{"formula": "CaMnS2O8", "sg": "C2/m", "xc": "r2SCAN0", "calculated band gap Eg [eV]": 7.37}
{"formula": "AlLu", "sg": "Pm-3m, No. 221", "case": "+0.8% axial strain in the [001] direction", "xc": "SevenNet-l3i5 (machine-learned potential)", "frequency of the lowest Γ-point optical mode (negative values denote imaginary frequencies) [cm⁻¹]": 235.1}
{"formula": "In₄PAs₂Sb", "sg": "P-4m2, No. 115", "xc": "optB88-vdW", "ΔHf [eV per atom]": -0.16}
{"formula": "Ti2AgAl8", "sg": "P4/mmm", "xc": "DFT (PBEsol)", "C33 [GPa]": 125.2, "C44 [GPa]": 63.09, "Poisson's ratio (Hill)": 0.272, "longitudinal sound velocity vl (polycrystalline) [km s⁻¹]": 6.683, "transverse acoustic velocity vT in polycrystalline form [km s⁻¹]": 3.741, "θD^el [K]": 488.9}
{"formula": "SnCuZnSiAs₄", "sg": "I-4, No. 82", "xc": "DFT (PBEsol)", "bulk modulus K [GPa]": 71}
{"formula": "TiSe₂ (titanium(IV) selenide)", "sg": "R-3m, No. 166", "lab value": "TiSe2 (P-3m1): volume = 21.60 Å³/atom (diffraction)", "xc": "r2SCAN+rVV10", "atomic volume [Å3/atom]": 22.7}
{"formula": "YSbO₃", "sg": "R3m, No. 160", "xc": "LAK", "remark": "doubtful", "hole effective mass (harmonic mean over directions) [m_0]": 2.040}
{"formula": "InPdTiLi", "sg": "F-43m, No. 216", "xc": "DFT (r2SCAN)", "atomic volume [Å3/atom]": 15.9}
{"formula": "InMgNO", "sg": "Pmc2₁, No. 26", "xc": "DFT (r2SCAN)", "remark": "without LO-TO splitting", "highest Γ-point phonon frequency [cm⁻¹]": 598}
{"formula": "CaSrS₂O₈", "sg": "P-3m1, No. 164", "xc": "DFT (PBEsol)", "G_Hill [GPa]": 24.54, "polycrystalline Young's modulus (Hill) [GPa]": 65.03, "C11 [GPa]": 106.7, "C12 [GPa]": 52.35, "C13 [GPa]": 39.09}
{"formula": "Ca2CuAuN", "sg": "P4/mmm", "xc": "BLYP", "ΔHf [eV per atom]": -0.82}
{"formula": "Al₂Pd", "sg": "Fm-3m, No. 225", "xc": "DFT-LDA", "density of states within about 0.4 eV of the Fermi energy [states/eV per atom]": 0.398}